Simulation summary

With r2SCAN+rVV10, we obtain for orthorhombic MoF6 a V/N of 13.4 Å³ per atom. Experimentally, it has a volume of 14.21 Å³/atom (diffraction). With r²SCAN, we obtain for AuAl5S8 (F-43m, #216) an enthalpy of formation of -1.08 eV atom⁻¹. With r²SCAN, we obtain for SrPdAl9 (P63/mmc) a compression modulus of 78 GPa. Calculations on BaCa4Pd5 (P4/mmm, #123) with r²SCAN yield an Im ε_inter at ħω = 0.5 eV of 45, an Im ε_inter at ħω = 0.75 eV of 38, an Im ε_inter at ħω = 1 eV of 45, an Im ε_inter at ħω = 1.25 eV of 37, an Im ε_inter at ħω = 1.5 eV of 26 and an Im ε_inter at ħω = 2 eV of 9.8. With r²SCAN, we obtain for YCuZnIn (F-43m) a NN Cu–In separation of 2.90 Å, a NN Y–Cu separation of 2.90 Å and a NN Y–Zn separation of 2.90 Å. With r²SCAN, we obtain for Y2Sc (R3m, #160) a number of 4d electrons per yttrium atom in filled states of 2.1, a centroid of the occupied Y 4d PDOS (EF = 0) of -1.02 eV, a number of 3d electrons per scandium atom in filled states of 1.7 and a centroid of the occupied Sc 3d PDOS (EF = 0) of -0.82 eV. With r2SCAN+rVV10, we obtain for P5N5Br10 (P-1, #2) an electron band mass of 3.40 m0. Calculations on Ca2PtAu (Fm-3m) with r²SCAN yield a N(EF) with SOC of 0.55 per eV per atom. With r²SCAN, we obtain for Y3Zr2Zn3 (Immm, #71) an Im ε_inter at ħω = 0.5 eV of 67, an Im ε_inter at ħω = 0.75 eV of 37, an Im ε_inter at ħω = 1 eV of 29, an Im ε_inter at ħω = 1.25 eV of 23, an Im ε_inter at ħω = 1.5 eV of 21 and an Im ε_inter at ħω = 2 eV of 21. Calculations on TiIrZn2 (P21/m, #11) with r²SCAN yield a Bader volume averaged over Ti sites of 9.5 Å³, a Bader volume averaged over Ir sites of 21.7 Å³ and a Bader volume averaged over Zn sites of 13.1 Å³. Calculations on La2PdCu4Ge3 (P-4m2, #115) with r²SCAN yield a number of 3d electrons per copper atom in filled states of 9.7, a centroid of the occupied Cu 3d PDOS (EF = 0) of -3.21 eV, a number of 4s electrons per germanium atom in filled states of 1.5, a centroid of the occupied Ge 4s PDOS (EF = 0) of -8.69 eV, a number of 4p electrons per germanium atom in filled states of 3.2 and a centroid of the occupied Ge 4p PDOS (EF = 0) of -2.81 eV. With r²SCAN, we obtain for Fe7Ga (I4/mmm, #139) a net magnetization of 2.18 T and a spin polarisation at the Fermi level of -35 %. With r2SCAN+U, we obtain for NaMn7O12 (Im-3) a magnetic moment of 1.30 μB/atom. With r2SCAN+rVV10, we obtain for NaVTe2 (C2/m, #12) a magnetic moment on the vanadium atom of 2.13 μ_B and a magnetic moment on the tellurium atom of -0.11 μ_B. With r²SCAN, we obtain for Cs4CdZnPb2 (C2/m, #12) a calculated minimum vertical band gap in the presence of SOC of 0.71 eV. With r²SCAN, we obtain for Au5In2Sb2 (P-3m1, #164) an elastic constant C11 of 110 GPa, an elastic constant C12 of 67.4 GPa, an elastic constant C13 of 84.1 GPa, an elastic constant C33 of 90.2 GPa, an elastic constant C44 of 30.0 GPa and an elastic constant C14 of 20.9 GPa. Calculations on Sc3Co2Ga7 (P2/m, #10) with r²SCAN yield a NN Co–Ga separation of 2.29 Å and a NN Sc–Ga separation of 2.82 Å. With r2SCAN+rVV10, we obtain for Sr2Ag4BiSb3 (P-4m2, #115) a NN Ag–Sb separation of 2.66 Å, a NN Ag–Bi separation of 2.91 Å and a NN Sr–Sb separation of 3.50 Å. Calculations on Ag2BiAsS4 (Imma, #74) with r²SCAN yield a number of 4d electrons per silver atom in filled states of 9.8, a mean energy of the filled silver 4d states measured from the valence band edge of -3.79 eV, a number of 6s electrons per bismuth atom in filled states of 2.0, a mean energy of the filled bismuth 6s states measured from the valence band edge of -10.63 eV, a number of 6p electrons per bismuth atom in filled states of 2.2 and a number of 4s electrons per arsenic atom in filled states of 2.0. With HSE06, we obtain for CdGa4As4Se (R3m, #160) a calculated minimum direct band gap of 1.12 eV, a calculated SOC-corrected band gap of 1.00 eV and a calculated minimum vertical band gap in the presence of SOC of 1.00 eV. Calculations on Tl2CaMgCl6 (C2/m, #12) with r2SCAN+rVV10 yield a ΔE(VB1–VB2) of 0.00 eV. Calculations on La8Ga2Sb (C2/m, #12) with r²SCAN yield an enthalpy of formation of -0.49 eV atom⁻¹. With r²SCAN, we obtain for PrCd11 (Pm-3m, #221) a ⟨q_Bader⟩(Pr) of 1.44 e and a ⟨q_Bader⟩(Cd) of -0.13 e. With r²SCAN, we obtain for BaPd4BiAs2 (P4/mmm) a N(EF) with SOC of 0.56 per eV per atom.